Calculated properties

r2SCAN0 run on H2SeCl in P1, at 8 GPa finished: calculated smallest direct gap = 4.091 eV
LDA run on Al2In3Ga3N8 in P3m1 finished: calculated smallest direct gap = 0.434 eV
optB86b-vdW run on Al4Se3S3 in Cm, +1% [001] uniaxial strain finished: calculated smallest direct gap = 1.680 eV
r2SCAN+D3(BJ) run on MgZn3S4 in Amm2 finished: calculated smallest direct gap = 2.857 eV; vs experiment: Zn0.75Mg0.25S (alloy, P63mc): band gap = 3.95 eV (film, 300 K, optical transmission)
r²SCAN run on Pb3PtS7Te in R3m finished: calculated smallest direct gap = 0.434 eV
HSE06 run on Ca2ZnO3 in Cmc21 finished: calculated smallest direct gap = 4.256 eV
LDA run on Sr2CuO2Cl in R-3m finished: calculated smallest direct gap = 2.571 eV
HSE06 run on CdSnSiO5 in C2/c, uniaxially strained by -2.4% along [001], zero transverse strain finished: calculated smallest direct gap = 4.369 eV
SCAN0 run on B7NP6 in R3 finished: calculated smallest direct gap = 4.269 eV
PBEsol run on SrPbSO6 in P312, fixed CaPbSO6 cell finished: calculated smallest direct gap = 1.835 eV
evGW0@PBEsol run on Sc6ZnGeN8 in P-42m finished: calculated smallest direct gap = 2.986 eV
PBEsol+SOC run on MgV2O6 (magnesium metavanadate) in C2/m finished: calculated smallest direct gap = 2.771 eV
LDA run on ScAlN2 in R-3m, at 7.5 GPa finished: calculated smallest direct gap = 2.412 eV
vdW-DF3-opt2 run on half-Heusler TiRhBi finished: calculated smallest direct gap = 1.369 eV
r2SCAN+D3(BJ) run on Sr3Ga3Ge2SbO14 in P321, -1.5% biaxial strain in the (0001) plane finished: calculated smallest direct gap = 4.137 eV
QSGW run on hexagonal diamond silicon, -1% (11-20) biaxial strain finished: calculated smallest direct gap = 1.714 eV; vs experiment: unstrained Si (Fd-3m): smallest direct gap = 3.4 eV (298 K, at Γ)
DD-r2SCANH run on K2NaRhI4Br2 in C2/m finished: calculated smallest direct gap = 3.492 eV
HSE06 run on Li2Be2PAs in P4mm finished: calculated smallest direct gap = 2.120 eV
GW (G0W0 from r2SCAN) run on MgTiRhAl in F-43m finished: calculated smallest direct gap = 1.611 eV
GW (G0W0 from HSE06) run on In2Al3As4Sb in Cm, fixed In2Al3P4Sb cell finished: calculated smallest direct gap = 2.262 eV
DD-RSH-CAM+SOC run on LaMoN3 in Pmc21, +1.6% [010] uniaxial strain finished: calculated smallest direct gap = 2.245 eV
PBEsol run on BiSbV2O8 in P2, +4.5% biaxial (100) strain at constant perpendicular cell length finished: calculated smallest direct gap = 2.489 eV
HSE06 run on GeSi9 in R3m finished: calculated smallest direct gap = 2.081 eV, hole mass (harmonic mean over directions) = 0.214 m_e
GW (G0W0 from r2SCAN) run on LaAuO2 in R-3m finished: calculated smallest direct gap = 3.725 eV